DFT results

Calculations on KGeH3 (Pnma) with r2SCAN meta-GGA yield a magnetic moment of 0.00 μB/atom. In experiments on GdTaO4 (C2/c), the saturation moment per atom is 1.147 μB (powder, saturating magnetisation at 2 K and 9 T). With r²SCAN+rVV10, we obtain for M'-GdTaO4 a magnetic moment of 0.00 μB/atom. With DFT (PBE), we obtain for Ca6Pb2Sn (P-3m1) a magnetic moment of 0.00 μB/atom. With r²SCAN+rVV10, we obtain for KAlTe2 (C2/c) a magnetic moment of 0.00 μB/atom. Calculations on CaRuGe (P4/nmm) with r2SCAN meta-GGA yield a magnetic moment of 0.00 μB/atom. With r2SCAN meta-GGA, we obtain for NiRhP (Pnma) a magnetic moment of 0.00 μB/atom. Calculations on Na2ZnCo2O5 (P-3) with r2SCAN meta-GGA (remark: the magnetic order is undecided) yield a magnetic moment of 0.01 μB/atom. With r2SCAN meta-GGA, we obtain for CeMnSbO (P4/nmm) a magnetic moment of 0.00 μB/atom. With r2SCAN meta-GGA, we obtain for CaTcO3 (Pm-3m) a magnetic moment of 0.00 μB/atom. With r2SCAN meta-GGA, we obtain for TlCl (P-6m2) a magnetic moment of 0.00 μB/atom. With r2SCAN meta-GGA, we obtain for Lu6VSb2 (P-6) a magnetic moment of 0.37 μB/atom. Calculations on Au2Ga2Bi (P-3m1) with r2SCAN meta-GGA yield a magnetic moment of 0.00 μB/atom. With r2SCAN meta-GGA, we obtain for ZrNbAl (P4/nmm) a magnetic moment of 0.00 μB/atom. With DFT (PBE), we obtain for LaCuOTe (P4/nmm) a magnetic moment of 0.00 μB/atom. Calculations on Ho2NiPt6 (R-3m) with r2SCAN meta-GGA (remark: 4f moments left out) yield a magnetic moment of 0.00 μB/atom. Calculations on Tl2AgVCl6 (C2/m) with r²SCAN+U yield a magnetic moment of 0.00 μB/atom. With r²SCAN+rVV10, we obtain for Th3Ni3Bi4 (I-43d) a magnetic moment of 0.00 μB/atom. Calculations on SnMo3Se3 (P6_3/m) with r2SCAN meta-GGA yield a magnetic moment of 0.00 μB/atom. With r2SCAN meta-GGA, we obtain for Li7MgN3 (R-3m) a magnetic moment of 0.00 μB/atom. With PBE+U, we obtain for NiTeO4 (I4_1md) a magnetic moment of 0.00 μB/atom. Calculations on ScTi5Cl12 (P1) with r²SCAN+U+rVV10 (remark: the magnetic order is undecided) yield a magnetic moment of 0.06 μB/atom. With DFT (PBE), we obtain for BaB2Se6 (Cmce) a magnetic moment of 0.00 μB/atom. Calculations on K2LiVS4 (Fddd) with r²SCAN+rVV10 yield a magnetic moment of 0.00 μB/atom. Calculations on Ti3Cu (Pm-3m) with r2SCAN meta-GGA yield a magnetic moment of 0.35 μB/atom.